Calculated properties

HSE06 run on trigonal Al2BAs3 (space group P3m1), (0001) in-plane biaxial strain of +3%, no out-of-plane cell relaxation finished: computed direct band gap = 0.920 eV
SevenNet-l3i5 (machine-learned potential) run on tetragonal Ca2PtN2 (space group I4/mmm) (remark: without LO-TO splitting) finished: top zone-centre optical mode = 598 cm-1
PBEsol run on orthorhombic La2RhGa (space group Amm2) finished: ΔE_f = -0.6 eV/atom
WC run on trigonal Sc3N2 (space group P-3m1), (0001) biaxial strain, ε = +1% finished: DOS near E_F (about ±0.2 eV) = 0.322 states/eV per atom
PBEsol run on trigonal HfMoSi2C4 (space group P3m1) finished: softest optical mode frequency at q = 0 (negative if unstable) = 54.97 cm-1
PBEsol run on zircon-type gadolinium arsenate, +3.38% [110]/[001] shear strain (remark: without LO-TO splitting) finished: top zone-centre optical mode = 849 cm-1 [experiment: unstrained GdAsO4 (I41/amd): highest zone-centre phonon = 887 cm⁻¹ (polarised Raman)]
PBEsol run on Er2BiN2 (space group I4/mmm) finished: V/N = 19 Å³ per atom
PBEsol run on rhombohedral Pb3HgSe3Te (space group R3m) (remark: doubtful: the cell is unstable against strain in DFT) finished: elastic stiffness constant C11 = 58.33 GPa, elastic stiffness constant C12 = 63.72 GPa, elastic stiffness constant C13 = 44.32 GPa, elastic stiffness constant C33 = 71.85 GPa, elastic stiffness constant C44 = -7.97 GPa